Ga3AlP3Sb (Amm2); SCAN; computed bandgap: 0.62 eV
cubic ZnS, -2% uniaxial strain along [001]; rSCAN; computed bandgap: 2.59 eV [measured: unstrained ZnS (sphalerite, F-43m): band gap 3.6 eV]
PdBaSe (Cmcm); optB88-vdW; computed bandgap: 0.00 eV
TiAs₂S₆ (R3); HSE06+D3; computed bandgap: 2.23 eV
SnAg₂Ba₂As (P-6m2); TPSS; computed bandgap: 0.00 eV
Al4P2AsSb (Amm2), -1.5% biaxial strain in the (001) plane; HSE06; computed bandgap: 0.89 eV
Mg₇Se₃Te₄ (R3m); r²SCAN; computed bandgap: 2.37 eV
tetragonal TiSrO₃, -1% uniaxial strain along [100]; r²SCAN+D3(BJ); computed bandgap: 2.32 eV [measured: unstrained TiSrO3 (perovskite, I4/mcm): band gap 3.22 eV (single crystal, 8 K, photoluminescence)]
Al₃GaAsSb₃ (R3m), +3% uniaxial strain along [1-100]; r²SCAN+D4+SOC; computed bandgap: 0.26 eV
PbCdC₄N₄S₄ (C2); HSE06; computed bandgap: 3.65 eV
Hg₂Ca₂SiGe (P-6m2); LDA; computed bandgap: 0.00 eV
CuMg₃Ca₂ (R-3m); OFR2; computed bandgap: 0.00 eV